First-principles data

Compound; Symmetry; System; experiment; Functional; Result
Ge3Te2Se; Cm; -; -; HSE06; theoretical least direct gap 0.94 eV
Fe5K3O10; Cm; -; -; r2SCAN+U; theoretical least direct gap 0.83 eV
RbLaTiO4; P4/nmm; -; -; r²SCAN; "density 5.38 g/cm³; energy above competing phases -11 meV/atom; cohesive energy 6.19 eV/atom"
Rb3PdH3; P4/mmm; -; -; r²SCAN; volume 24.9 Å³ per atom
MoCrKF7; Cm; -; -; r²SCAN; magnetisation μ0M in r2SCAN 0.00 T
MoTi5Si4; P4/m; -; -; r²SCAN; bulk modulus 166 GPa
TlGa2F9; P321; -; -; HSE06; theoretical band gap 5.35 eV
CoFeSi; P6_3/mmc; -; -; r²SCAN; "density 7.12 g/cm³; energy above competing phases 142 meV/atom; cohesive energy 4.93 eV/atom; states at Fermi level 0.63 per eV per atom"
Pb3Ni2O4(PO4)2; C2/m; -; -; r2SCAN+U; "density 6.59 g/cm³; energy above competing phases 66 meV/atom; states at Fermi level 0.17 per eV per atom"
BaMgPH; P4/nmm; -; -; G0W0 with the Bethe-Salpeter equation (from r2SCAN); "theoretical optical gap by G0W0 and the Bethe-Salpeter equation 2.51 eV; energy of the lowest direct exciton by G0W0 and the Bethe-Salpeter equation 2.55 eV; theoretical binding energy of the exciton that the optical gap counts 0.21 eV"
Ba2SrWO6; C2/m; -; -; r²SCAN; bulk modulus 113 GPa
In2Ba3S5I2; I4/mmm; -; -; HSE06; theoretical least direct gap 0.73 eV
MnLi2Se2; P-42m; -; -; r2SCAN+rVV10; volume 20.5 Å³ per atom
CrRbF3; P3_121; -; -; r2SCAN+U; "largest atomic moment 3.11 μB; magnetisation 0.61 T; lead of parallel spins over the best other order 23 meV per magnetic atom"
Ta3NiTe4; C2/m; -; -; r2SCAN+rVV10; theoretical band gap 0.00 eV
SrPbBr4; P-1; -; -; r2SCAN+rVV10; volume 32.9 Å³ per atom
NaSbO3; Fd-3m; metal: Na; -; r²SCAN; "reduction limit against Na 1.64 V; capacity for Na of the first step of reduction 124 mAh/g; oxidation limit against Na 3.81 V; capacity for Na of the first step of oxidation 111 mAh/g"
L12 AlCu3; Pm-3m; -; -; r²SCAN; volume 12.1 Å³ per atom
PdF4; Cmce; -; -; r²SCAN; "largest atomic moment 0.10 μB; magnetisation 0.05 T; size of the spin polarisation at Fermi level 41 %; lead of parallel spins over the best other order 4 meV per magnetic atom"
B8 MgTe; -; -; MgTe (P63mc): volume = 33.00 Å³/atom (diffraction); the RPA on the volume (on PBEsol's orbitals); volume by the RPA 25.88 Å³ per atom
MnTi6TeO16; Fmmm; -; -; r2SCAN+U; volume 10.7 Å³ per atom
CaAu2O4; I41/a; -; volume = 12.86 Å³/atom (diffraction); r2SCAN+rVV10; volume 12.8 Å³ per atom
MoW2O2Br11; P1; -; -; r2SCAN+rVV10; formation energy -0.92 eV per atom
ZrSiTe; P-3m1; -; ZrSiTe (tetragonal, P4/nmm): density = 6.309 g/cm³ (X-ray density from lattice parameters); r2SCAN+rVV10; "density 5.88 g/cm³; cohesive energy 5.21 eV/atom; states at Fermi level 0.239 per eV per atom"